{"formula": "Cs2CuAuBr6", "sg": "I4/mmm, #139", "xc": "r2SCAN+rVV10", "calculated least direct gap [eV]": 0.48}
{"formula": "CsBiMgSe3", "sg": "Cmcm", "xc": "hybrid DFT (HSE06)", "calculated least direct gap [eV]": 1.67, "calculated band gap with spin-orbit coupling [eV]": 1.05}
{"formula": "defect chalcopyrite MnGa2S4", "experimental value": "band gap 3.47 eV (single crystal, in the basal plane, spectroscopic ellipsometry); MnGa2S4 (α, C2/c): density 3.6 g/cm³ (X-ray density)", "xc": "r2SCANh", "calculated least direct gap [eV]": 3.50, "calculated band gap with spin-orbit coupling [eV]": 3.50, "density [g/cm³]": 3.49, "energy above competing phases [meV/atom]": -21}
{"formula": "Li2Cd2O3", "sg": "C2/m, #12", "xc": "hybrid DFT (HSE06)", "calculated least direct gap [eV]": 1.82, "calculated band gap with spin-orbit coupling [eV]": 1.64}
{"formula": "olivine-type Mg2SiSe4", "xc": "DFT (r2SCAN)", "calculated least direct gap [eV]": 2.62}
{"formula": "Sc2MoO6", "sg": "P4_2/mnm, #136", "xc": "r2SCANh", "calculated least direct gap [eV]": 2.93, "calculated band gap with spin-orbit coupling [eV]": 2.91, "density [g/cm³]": 4.49, "energy above competing phases [meV/atom]": 56}
{"formula": "YHfF7", "sg": "P2_1, #4", "xc": "DFT (r2SCAN)", "calculated least direct gap [eV]": 7.58}
{"formula": "PrLuO3", "sg": "Pnma", "xc": "hybrid DFT (HSE06)", "remark": "4f levels left out", "calculated least direct gap [eV]": 6.17}
{"formula": "Ga2Te5", "sg": "C2/m, #12", "experimental value": "Ga2Te5 (I4/m): smallest direct gap 1.36 eV (film, optical absorption corrected for scattering)", "xc": "hybrid DFT (HSE06)", "calculated least direct gap [eV]": 1.22}
{"formula": "orthorhombic Al2W3O12", "case": "no spin", "xc": "DFT (r2SCAN)", "calculated least direct gap [eV]": 5.09}
{"formula": "Ag2SiSe2S", "sg": "Cmc2_1, #36", "xc": "HSE06+D3", "calculated least direct gap [eV]": 2.43, "calculated band gap with spin-orbit coupling [eV]": 1.83, "density [g/cm³]": 5.38, "energy above competing phases [meV/atom]": 52}
{"formula": "Ca3Si2O6(OH)2·2H2O", "sg": "Cc", "xc": "hybrid DFT (HSE06)", "calculated least direct gap [eV]": 6.70}
{"formula": "α-PbO2", "sg": "Pbcn, #60", "experimental value": "PbO2 (β, P42/mnm): optical gap 1.7 eV", "xc": "hybrid DFT (HSE06)", "calculated least direct gap [eV]": 0.28, "calculated band gap with spin-orbit coupling [eV]": 0.29}
{"formula": "Bi2Ti2O7", "sg": "Fd-3m, #227", "experimental value": "band gap 2.9 eV (powder)", "xc": "hybrid DFT (HSE06)", "calculated least direct gap [eV]": 3.90}
{"formula": "PbAc2I2", "sg": "R-3m, #166", "xc": "hybrid DFT (HSE06)", "calculated least direct gap [eV]": 0.88}
{"formula": "CsBiCl4", "sg": "Cmc2_1, #36", "xc": "hybrid DFT (HSE06)", "calculated least direct gap [eV]": 2.70}